Calculations on CmHf16V(CN2)9N18 in P3, No. 143 with r2SCAN yield a density of 7.98 g/cm^3, an E_compound − E_competing phases of 14 meV/atom and an atomization energy per atom of 6.82 eV/atom. With r2SCAN, we obtain for ordered W0.5Mo0.5 in Cmmm, No. 65 an enthalpy of formation of 0.0 eV/atom. Calculations on AgMg23W7ReO48 in P1, No. 1 with r2SCANh yield a calculated energy band gap of 2.5 eV. Calculations on a Sc3Zr4Ir4Cu3Sn3Sb4(111) slab in C2, No. 5 with r2SCAN (remark: may be polar) yield a surface energy γ of 1.7 J m-2. With G0W0 with spin-orbit coupling, we obtain for LiBiSe2 in C2/c, No. 15 a calculated energy band gap of 0.8 eV. With band alignment in G0W0 (on r2SCAN's bands), we obtain for the (110) surface of CsAt in Pm-3m an ionisation energy of the most stable surface (G₀W₀) of 6.60 eV and an electron affinity χ of the lowest-energy surface from G_0W_0 of 1.44 eV. With r2SCAN, we obtain for a SrAgCuSiTe4(110) slab in I-4, No. 82 (remark: perhaps lowered by a distortion) a surface energy γ of 0.3 J m-2. Calculations on Na2Zn2TeO6 in C2221, No. 20 with r2SCAN yield a density of 4.98 g/cm^3, an E_compound − E_competing phases of 10 meV/atom and an atomization energy per atom of 3.81 eV/atom. Calculations on MgZnAl4O8 in Pmma with r2SCAN yield a B0 of 206 GPa. With r2SCAN, we obtain for NaSrPaZrO6 in P-1, No. 2 a density of 6.13 g/cm^3, an E_compound − E_competing phases of 48 meV/atom and an atomization energy per atom of 6.63 eV/atom. Calculations on Ni5Cr2O8 in P-1 with r2SCAN+U yield a largest atom-resolved magnetic moment of 2.48 μB, a volume magnetization μ0M of 0.65 T and a ferromagnetic stabilization energy relative to the lowest competing magnetic order of -39.1 meV per magnetic atom. With r2SCAN, we obtain for Rh2InSb in Fm-3m, No. 225 a V/N of 17 Å^3/atom. With r2SCAN, we obtain for MgCoNi12Si11 in Pmm2, No. 25 (remark: the magnetic order is undecided) a magnetic moment of 0.0 μ_B/atom. With r2SCAN+rVV10, we obtain for Ca20PbHgSn6As6Se18 in P-31m a B0 of 40 GPa. With r2SCAN, we obtain for olivine dimagnesium silicate a V/N of 10 Å^3/atom. Experiment gives it a volume of 10.37 Å³/atom (diffraction). Calculations on CoNiBeB in F-43m, No. 216 with r2SCAN yield a largest atom-resolved magnetic moment of 0.82 μB, a volume magnetization μ0M of 0.00 T, an absolute spin polarisation at the Fermi level of 0.00 % and a ferromagnetic stabilization energy relative to the lowest competing magnetic order of -37 meV per magnetic atom. With r2SCAN, we obtain for W2Mn2SiB4 in Immm, No. 71 a density of 10.45 g/cm^3, an E_compound − E_competing phases of 125 meV/atom, an atomization energy per atom of 6.05 eV/atom and a total DOS at the Fermi energy of 0.30 per eV per atom. With r2SCAN+rVV10, we obtain for LaIn3Te6 in P4/ncc, No. 130 a V/N of 36 Å^3/atom. With HSE06, we obtain for Ga2GeTe2 in P-3m1, No. 164 a calculated energy band gap of 0.9 eV. With r2SCAN, we obtain for La3ScMo8Al16 in I4/mmm, No. 139 a density of 5.57 g/cm^3, an E_compound − E_competing phases of 72 meV/atom, an atomization energy per atom of 4.57 eV/atom and a total DOS at the Fermi energy of 0.52 per eV per atom. With PBEsol, we obtain for CoPd5Te4 in C2, No. 5 a calculated energy band gap of 0.0 eV. Calculations on double perovskite Sr2TmSbO6 with r2SCAN yield a hole polaron level above the VBM of 1.90 eV and a self-trapped hole (STH) binding energy of 0.62 eV. Calculations on the (130) surface of PtRuP8F24 in Cmm2 with r2SCAN+rVV10 yield a surface energy γ of 0.1 J m-2. With HSE06, we obtain for Ni3(BO3)2 in Pnnm a calculated smallest direct gap of 5.00 eV, a density of 4.87 g/cm^3 and an E_compound − E_competing phases of -15 meV/atom. With r2SCAN, we obtain for the (210) surface of K3WAsSe3 in Pnma a surface energy γ of 0.2 J m-2. Calculations on the (113) surface of Mn2Co2Ni2SnGe in P-4m2 with r2SCAN yield a surface energy γ of 1.7 J m-2. Calculations on Sc2Al2C3 in R-3m, No. 166 (spin-unpolarized) with r2SCAN yield a V/N of 12 Å^3/atom. With r2SCAN, we obtain for the (010) surface of ZrMoO5 in C2/c a surface energy γ of 0.5 J m-2. Calculations on TlDy4In3Se8 in P-6m2, No. 187 with r2SCAN+rVV10 yield a B0 of 44 GPa. Calculations on CaNi3Zn8 in C2, No. 5 (slab: large) with r2SCAN yield an energy of carbon adsorption with the regularized-restored SCAN (r²SCAN) functional of 2.69 eV, an energy of oxygen adsorption with the regularized-restored SCAN (r²SCAN) functional of -0.89 eV and a r2SCAN adsorption energy of C relative to that of O of 3.58 eV. Calculations on HfV4O12 in P21, No. 4 with HSE06 yield a calculated smallest direct gap of 3.75 eV, a density of 2.99 g/cm^3 and an E_compound − E_competing phases of 23 meV/atom. Calculations on InSnO2 in R-3m, No. 166 with r2SCAN yield an elastic shear modulus of 47 GPa and a tensile modulus of 125 GPa.